[DFT (PBEsol)] SrMg2Bi2 in P-3m1: mean atomic volume = 31.3 Å^3/atom
[PBE+D3(BJ)] MoSSe in P63mc: mean atomic volume = 18.4 Å^3/atom
[DFT (PBE)] orthorhombic CdCaF₄ in Pmmn: mean atomic volume = 13.9 Å^3/atom
[DFT (PBE)] rhombohedral ordered In₀.₅Ga₀.₅AlSe₃ in R3: mean atomic volume = 22.8 Å^3/atom
[DFT (PBE)] monoclinic ordered Hf₀.₅Ti₀.₅O₂ in C2/m: mean atomic volume = 13.0 Å^3/atom
[SevenNet-l3i5 (machine-learned potential)] rutile TiO2 in P42/mnm: mean atomic volume = 10.7 Å^3/atom; vs measured: volume = 10.41 Å³/atom (diffraction)
[PET-OMAD-S (machine-learned potential)] trigonal Ti₂ZrN₃ in P-3m1: mean atomic volume = 10.1 Å^3/atom
[PET-OMAD-S (machine-learned potential)] rhombohedral Sn₂Si₂GeC₃ in R3m: mean atomic volume = 15.5 Å^3/atom
[MACE-MPA-0 (machine-learned potential)] Pt2GeSi in Cm: mean atomic volume = 16.0 Å^3/atom
[PET-MAD-S 1.6 (machine-learned potential)] monoclinic GaInZnTe₄ in C2: mean atomic volume = 32.2 Å^3/atom
[DFT (PBE)] Cd2Zn2Te3Se in Fmm2: mean atomic volume = 31.1 Å^3/atom
[PET-OMat-S (machine-learned potential)] WGeSi in I4mm: mean atomic volume = 14.5 Å^3/atom
[DFT (PBE)] monoclinic NbTaScYO₈ in C2: mean atomic volume = 11.9 Å^3/atom
[MACE-MPA-0 (machine-learned potential)] Cd2SeSO8 in Amm2: mean atomic volume = 14.6 Å^3/atom
[DFT (PBE)] hexagonal LiHg₃ in P6₃/mmc: mean atomic volume = 22.5 Å^3/atom
[PET-OMat-S (machine-learned potential)] MgSiAs2 in P3m1: mean atomic volume = 24.7 Å^3/atom
[DFT (PBEsol)] trigonal ZnBeSeTe in P3m1: mean atomic volume = 22.4 Å^3/atom
[PET-OMAD-S (machine-learned potential)] orthorhombic GaYSc₂N₄ in Pmmm: mean atomic volume = 11.6 Å^3/atom
[DFT (PBEsol)] tetragonal AgLiCl₂ in P4/mmm: mean atomic volume = 19.1 Å^3/atom
[PET-OMAD-S (machine-learned potential)] cubic magnesia in Fm-3m: mean atomic volume = 9.4 Å^3/atom; vs measured: volume = 9.34 Å³/atom (diffraction)
[DFT (PBE)] Ta3Mo3N4 in P4mm: mean atomic volume = 11.7 Å^3/atom
[DFT (PBE)] Mg2SiGeO6 in Cm: mean atomic volume = 10.0 Å^3/atom
[PET-OMAD-S (machine-learned potential)] GaAl3As3Sb in Cm: mean atomic volume = 24.2 Å^3/atom
[EAM (force field)] L10 FeNi in P4/mmm: mean atomic volume = 10.3 Å^3/atom; vs measured: volume = 11.49 Å³/atom (diffraction)